DFT results

Calculations on ordered Sc0.25In0.75N in P-43m with GGA-PBE yield a volume per atom of 16 Å³ per atom.
Calculations on OsMgO3 in R-3c with GGA-PBE yield a volume per atom of 11 Å³ per atom.
With DFT-LDA, we obtain for SnGe2S3Se3 in P31m a volume per atom of 21 Å³ per atom.
Calculations on Sn2Si9Ge in Fmm2 with PET-MAD-S 1.6 (machine-learned potential) yield a volume per atom of 24 Å³ per atom.
Calculations on Fe3Gd in R-3m with PET-OMat-S (machine-learned potential) yield a volume per atom of 15 Å³ per atom. Measurements on Fe3Gd (R-3m) find a volume of 15.70 Å³/atom (diffraction).
Calculations on Al3ScO6 in R3 with GGA-PBEsol yield a volume per atom of 9 Å³ per atom.
Calculations on TiIn2MgN4 in P-6m2 with GGA-PBEsol yield a volume per atom of 13 Å³ per atom.
With r²SCAN, we obtain for BaTeO3 in P2_1/m a volume per atom of 19 Å³ per atom. Measurements on it find a volume of 18.76 Å³/atom (diffraction).